Within r2SCAN+D3(BJ), ZrVBr6 (space group P-31m) (at 1.5 GPa) is found to have a cell length a of 6.400 Å, a unit-cell edge length c of 6.260 Å, a ρ_calc of 4.648 g cm⁻³, a mean nearest-neighbour (NN) spacing of 2.597 Å, a smallest first-neighbour distance of zirconium of 2.626 Å and a longest Zr bond length in the first coordination shell of 2.626 Å.
Within TASK, ZnSiO3 (space group R3c) is found to have a calculated bandgap of 5.71 eV.
Within r2SCAN+SOC, L12 Pt3Sn (space group Pm-3m) ((001) in-plane biaxial strain of +1%) is found to have a DOS near E_F (about ±0.2 eV) of 0.322 states/eV per atom, a mean Fermi speed of 2.651 10⁵ m/s, a strain energy E_s of 2.310 meV per atom and an average in-plane stress (σ_xx + σ_yy)/2 (tensile > 0) of 2.257 GPa.
Within DFT-HSE06, Mg2CoSn (space group P63/mmc) (+2% uniaxial strain along [11-20]) (remark: without LO-TO splitting) is found to have a top zone-centre optical mode of 294 1/cm.
SiGeO4 (space group C2/c) was studied in rigid-ion Morse (force field), where its cell volume per atom equals 12.9 Å³ per atom.
Within DFT-r2SCAN, RuPt (space group P4/mmm) (lattice parameters set to FePt values) is found to have a lowest ω_opt(Γ) (< 0 if imaginary) of 179.1 1/cm.
Pb2Sn2TeSSe2 (space group Pm) was studied in DFT-PBEsol, where its G_VRH equals 21.06 GPa, its VRH-averaged elastic modulus E equals 53.59 GPa, its highest phonon frequency at q = 0 for the cell used in the calculation equals 177.9 1/cm, its alloy formation enthalpy from the P21/m parent compounds PbSnSSe and PbSnTeSe equals 21.43 meV per atom, its VRH Poisson's ratio equals 0.272 and its polycrystalline longitudinal sound velocity equals 3.068 km/s.
Within PET-OMat-S (machine-learned potential), Ba2Al7Ge (space group P-4m2) is found to have a bulk elastic modulus of 51 GPa.
Within vdW-DF, RhCu2Al (space group P4/mmm) is found to have a DOS near E_F (about ±0.2 eV) of 0.275 states/eV per atom and a mean Fermi speed of 6.551 10⁵ m/s.
Na4Hg4Te3Se (space group Cm) was studied in DFT-r2SCAN, where its heat of formation equals -0.61 eV atom⁻¹.
ScLa (space group P-3m1) was studied in r2SCAN-L, where its heat of formation equals 0.09 eV atom⁻¹.
Experimentally, unstrained MnCo2Ge (Fm-3m) has an ordered moment of 3.25 μB (for Mn, XMCD). Heusler MnCo2Ge (uniaxial strain ∥ [111]: -0.8%) was studied in DFT-r2SCAN, where its DOS near E_F (about ±0.2 eV) equals 0.319 states/eV per atom, its mean Fermi speed equals 5.381 10⁵ m/s, its degree of spin polarisation around E_F equals 79.46 %, its largest atomic spin magnetic moment equals 3.236 Bohr magnetons, its strain energy E_s equals 0.827 meV per atom and its tension-positive uniaxial stress equals -2.941 GPa.
Within DFT-HSE06, MgCd2HgSSe3 (space group Pm) is found to have a cell volume per atom of 27.5 Å³ per atom.
CdHg3SeS2Te (space group Cm) was studied in DFT-PBEsol, where its cell volume per atom equals 28.2 Å³ per atom.
Within DFT-PBEsol, KLiZnTe2 (space group I-4m2) is found to have a heat of formation of -0.82 eV atom⁻¹.
Within DFT-PBEsol, ZrNbCr4 (space group F-43m) is found to have a heat of formation of -0.04 eV atom⁻¹.
When CdZn3O4 (alloy, P63mc) is measured, the band gap is 2.46 eV (film, near-band-edge luminescence). CdZn3O4 (space group P-4m2) was studied in N12-SX, where its calculated bandgap equals 1.90 eV.
RbKCaSnO4 (space group P2/m) (-3% biaxial strain in the (001) plane) was studied in DFT-PBEsol (remark: without LO-TO splitting), where its top zone-centre optical mode equals 531 1/cm.
CuZn2GaTe4 (space group I-42m) ((100) in-plane biaxial strain of +1.6%) was studied in optB88-vdW, where its cell volume per atom equals 29.1 Å³ per atom.
Within PET-OMat-S (machine-learned potential), Na4AlInI6 (space group C2/m) is found to have a v_t (polycrystal) of 1.377 km/s and a Debye temperature from elastic constants of 137.2 K.
Ge4S5Se3 (space group Pm) was studied in r2SCAN+D3(BJ)-ATM+SOC, where its heat of formation equals -0.27 eV atom⁻¹.
ScAlTe3 (space group P2_1/m) was studied in SCAN0, where its calculated bandgap equals 2.50 eV.
Mo2GaC MAX phase (space group P6_3/mmc) was studied in DFT (LDA), where its DOS near E_F (about ±0.2 eV) equals 0.574 states/eV per atom.
Within r2SCAN+SOC, Ga5P2AsBi2 (space group C2) is found to have a cell volume per atom of 24.8 Å³ per atom.
PtAg (space group P-6m2) was studied in MS2, where its DOS near E_F (about ±0.2 eV) equals 0.395 states/eV per atom and its mean Fermi speed equals 8.776 10⁵ m/s.
InGa4AsN3Sb (space group Cm) was studied in PET-OMAD-S (machine-learned potential), where its heat of formation equals -0.10 eV atom⁻¹.
Within DFT-HSE06, stannite Cu2ZnSnS4 (uniaxial strain ∥ [100]: +1.5%) is found to have a calculated bandgap of 1.12 eV.
Within r2SCAN+D3(BJ), Ti4SnGeAs2Te4 (space group I-42m) is found to have a lowest ω_opt(Γ) (< 0 if imaginary) of 73.49 1/cm.
Within RPA@r2SCAN, LiMgBN2 (space group I-4m2) is found to have a heat of formation of -1.04 eV atom⁻¹.
Within MACE-MPA-0 (machine-learned potential), TaV3Si2C2 (space group P3m1) (remark: without LO-TO splitting) is found to have a top zone-centre optical mode of 517 1/cm.
Within DFT-PBEsol, Al3PAs2 (space group Imm2) (+1.5% biaxial strain in the (001) plane) (remark: without LO-TO splitting) is found to have a top zone-centre optical mode of 410 1/cm.
ScAlCO (space group R-3m) was studied in DFT-PBEsol (remark: without LO-TO splitting), where its top zone-centre optical mode equals 737 1/cm.